Calculated properties

formula; space group; system; theory; remark; result; expt.
Ni2In3; #164; pressure: 3 GPa; PBEsol; -; relative volume change -2.512 %; -
Ni2GeSi; #11; pressure: 6 GPa; PBE; -; "maximum first-shell Ni–neighbour separation r_max 2.813 Å; relative volume change -3.656 %"; -
ScGa2AlO6; #146; uniaxial [11-20] strain of -0.5%; PBE; -; calculated Eg^dir 3.942 eV; -
RbNaSe; F-43m; -; SCAN; -; lowest optical-branch frequency at the BZ center (negative for an imaginary mode) 92.87 cm^-1; -
Mn6SnGeC2; P4/mmm; -; PBE; doubtful: it includes the strain energy of another functional's geometry; heat of formation -0.02 eV per atom; -
FeRu; #221; -; CHGNet 0.3.0 (machine-learned potential); -; volume per atom 12.8 Å³ per atom; -
HfZr3O8; #38; -1.5% equibiaxial strain in (010); PBEsol; -; volume per atom 10.8 Å³ per atom; -
Al4AsSb3; #160; -; LDA; -; lowest optical-branch frequency at the BZ center (negative for an imaginary mode) 28.85 cm^-1; -
diniobium pentoxide (Nb2O5); #55; +1% [010] uniaxial strain, lateral dimensions fixed; WC; -; hole effective mass mh* harmonically averaged over directions 3.917 mₑ; -
palladium (Pd); #225; -; PBE; -; "mean density of states in a window of roughly ±0.2 eV centred on EF 2.245 states/eV per atom; avg. Fermi velocity vF 2.748 10⁵ m/s; G_VRH 43.60 GPa; polycrystalline Young's modulus (Hill) 120.4 GPa; single-crystal elastic constant C11 200.9 GPa; single-crystal elastic constant C12 152.9 GPa"; shear modulus = 44 GPa (ultrasonic pulse-echo overlap), Young's modulus = 124 GPa (298 K), C11 = 234.1 GPa (fcc, 0 K), C12 = 176 GPa (fcc, 298 K)
LaTi2RuO6; Cm; -; SevenNet-l3i5 (machine-learned potential); "doubtful; without LO-TO splitting"; highest Γ-point phonon frequency 738 cm^-1; -
Pb2ZrTiO6; Pmm2; +4.5% biaxial strain in the (001) plane, other dimensions held; LDA; doubtful: the cells may differ in a second way, such as a distortion that only some of them made, so their differences needn't come from the stated change; calculated Eg^dir 2.694 eV; -